Simulation summary

- SrN2O6 in Pa-3, #205: r2SCAN bulk modulus 37 GPa [lab value: bulk modulus 33.7 GPa (at 293 K)]
- ZnPt3Si5 in C2/c, #15: r2SCAN shear modulus 30 GPa, Young's modulus 84 GPa